First-principles data

Crystal & Space group & Case & observed & Theory & Remark & Result \\
\hline
Mg3Cd2O5 & Immm & +3% biaxial strain in the (001) plane & - & PBEsol & - & unit-cell parameter a 3.181 angstrom; unit cell dimension b 4.570 angstrom; cell length c 15.54 angstrom; density 5.554 g/cc; average nearest-neighbour interatomic distance 2.170 angstrom; shortest bond length from Cd to its first coordination sphere 2.291 angstrom \\
tetragonal Ti4Co5Pt & #123 & +3% (001) biaxial strain & - & PBE & doubtful & elastic strain energy 20.97 meV atom⁻¹ \\
monoclinic Pd2Ni6Ge7Si & #6 & +0.5% (001) biaxial strain & - & r²SCAN & - & volume 13.9 Å³/atom \\
tetragonal BaTiO3 & #99 & -0.5% (001) biaxial strain & unstrained BaTiO3 (P4mm): highest zone-centre phonon = 515 cm⁻¹ (single crystal, Raman) & PBEsol & without LO-TO splitting & highest phonon wavenumber at q = 0 (without LO–TO splitting) 532 cm^-1 \\
orthorhombic Ag2PdO2 & #71 & +1.2% (001) biaxial strain & unstrained Ag2PdO2 (Immm): volume = 13.56 Å³/atom (diffraction) & MACE-MPA-0 (machine-learned potential) & - & volume 14.5 Å³/atom \\
TaS2 & - & ultrathin sheet, under an in-plane biaxial strain of +3% & - & LDA & without LO-TO splitting & highest phonon wavenumber at q = 0 (without LO–TO splitting) 362 cm^-1 \\
tetragonal Ni6GaAl & #123 & -3% (001) biaxial strain & - & PBEsol & - & net magnetic moment μ 0.13 Bohr magnetons per atom \\
orthorhombic SbB3N4 & #25 & - & - & PBEsol & - & density of electronic states g(E) within roughly 0.2 eV on either side of the Fermi level 0.217 states/eV per atom \\
L10 AuCu & P4/mmm & - & - & LDA & - & calculated VBM–CBM gap 0.00 eV \\
monoclinic GeSi3 & #8 & [001] axis strained uniaxially by +2% & - & RPBE & - & directionally averaged hole effective mass (harmonic mean) 0.259 m_0 \\
hexagonal Gd2O3 & P-3m1 & +1% biaxial strain in the (0001) plane & unstrained Gd2O3 (bixbyite, Ia-3): band gap = 5.3 eV & HSE06 & doubtful: the k-points may have missed a band edge, or a crossing of bands & calculated VBM–CBM gap 5.46 eV \\
rhombohedral ScInN2 & #166 & ε_biax = +1.5% in the (0001) plane, all other strains zero & - & WC & - & elastic strain energy 7.904 meV atom⁻¹; direction-averaged in-plane stress σ_ip (positive for tension) 7.015 GPa \\
InGaSbAs & R3m & - & - & PET-MAD-S 1.6 (machine-learned potential) & - & lowest zone-center optical phonon frequency (negative if imaginary) 45.98 cm^-1 \\
Li2TiWO6 & R3 & -2.25% uniaxial strain along [0001] & - & PBEsol+U & - & calculated VBM–CBM gap 2.91 eV \\
CPb3 & Pm & - & - & r²SCAN & doubtful: it includes the strain energy of another functional's geometry & enthalpy of formation 0.60 eV/atom \\
rhombohedral Ge2TiSnO6 & #160 & - & - & r²SCAN & doubtful: it includes the strain energy of another functional's geometry & enthalpy of formation -1.94 eV/atom \\